Calculated properties

With PET-OMat-S+D3(BJ) (machine-learned potential), we obtain for monoclinic SiAs in C2/m (at 3 GPa) (remark: without LO-TO splitting) a highest Γ-point phonon frequency of 517 cm-1.
With GAM, we obtain for Y3Zn2Ga in P4/mmm a cell volume per atom of 23.4 Å³ per atom.
Calculations on In2S2Se in R-3m with vdW-DF-cx yield a min. optical phonon freq. at Γ (imag. as negative) of -46.29 cm-1.
Calculations on TaMoN in P4/nmm with PET-OMAD-S (machine-learned potential) yield a cell volume per atom of 12.1 Å³ per atom. As measured, TaMoN (P4/nmm) has a volume of 12.34 Å³/atom (diffraction).
With TM, we obtain for boron phosphide in R-3m a calculated minimum direct band gap of 2.450 eV. Measurements on BP (F-43m) find a smallest direct gap of 4.25 eV (film, photo- and electroreflectance).
Calculations on Hf4N4At3Br in Fmm2 with r2SCAN+D3(BJ) yield a unit cell dimension a of 7.403 Å, a unit cell dimension b of 8.192 Å, a lattice parameter c of 19.18 Å, a theoretical density of 8.450 g cm⁻³ and a mean nearest-neighbour distance of 2.404 Å.
With PET-OMat-S (machine-learned potential), we obtain for Ni4Sn5Ge3 in P-43m (+2.4% uniaxial strain along [001]) a cell volume per atom of 19.1 Å³ per atom.
With PBEsol, we obtain for KRhF6 in R-3 a heat of formation of -1.87 eV/atom.
Calculations on Rb5AgC2O6F2 in Pm with PBEsol yield a heat of formation of -1.77 eV/atom.
Calculations on Sr4CdCuP2As2 in Pm with LDA yield a heat of formation of -0.82 eV/atom.
Calculations on Mn3Pd in Pm-3m with HSE06 yield a calculated energy gap of 0.00 eV.
With HSE06, we obtain for GaAl2As3 in I-4m2 (-1% uniaxial strain along [001]) a calculated minimum direct band gap of 2.057 eV.
With SCAN, we obtain for NaCuC2 in P4/mmm a heat of formation of 0.25 eV/atom.
With TASK, we obtain for Rb2MnSnS4 in I-42m a highest spin magnetic moment among all atomic sites of 4.531 μB.
Calculations on LuRhF6 in R-3 with PBEsol yield a theoretical density of 5.442 g cm⁻³, a mean nearest-neighbour distance of 1.988 Å, a lattice parameter c of 14.20 Å and an average of the 6 shortest interatomic distances from the Lu site of 2.127 Å.
With r2SCANh, we obtain for cubic CaSiO3 perovskite in Pm-3m a calculated energy gap of 5.85 eV.
With PET-OMat-S (machine-learned potential), we obtain for Pd4Se7S in P3m1 (remark: doubtful: it includes the strain energy of another functional's geometry) an energy relative to the composition-weighted average of PdSe2 and PdS2 in their P-3m1 forms of 2.367 meV atom⁻¹.
With HSE12s+SOC, we obtain for LaRh3Al2 in P6/mmm (on the lattice of LaAg3Al2) (remark: doubtful) a DOS within ~0.2 eV of EF of 0.530 states/eV per atom.
Calculations on Al3NP2 in P3m1 (-1% biaxial strain in the (0001) plane) with PBEsol yield a cell volume per atom of 16.6 Å³ per atom.
With TASK, we obtain for K2TlInO4 in P2/m (remark: doubtful) a reciprocal of the direction-averaged inverse hole effective mass of 1.496 m₀.
Calculations on W2IrNi in Pmmm with PBEsol yield a min. optical phonon freq. at Γ (imag. as negative) of 94.39 cm-1, an electron-phonon coupling strength λ of 0.409 and a mean free path le of conduction electrons at 300 K of 7.550 nm.
Calculations on Rh5Ni in P4/mmm (-2% uniaxial strain along [001]) with PBEsol (remark: without LO-TO splitting) yield a highest Γ-point phonon frequency of 268 cm-1.
Calculations on Mg5PdAl in P4/mmm with PET-MAD-S 1.6 (machine-learned potential) (remark: without LO-TO splitting) yield a highest Γ-point phonon frequency of 280 cm-1.
Calculations on calcium titanium oxide in R-3 with HSE06 yield a calculated energy gap of 5.45 eV. As measured, CaTiO3 (orthorhombic perovskite, Pnma) has a band gap of 3.5 eV.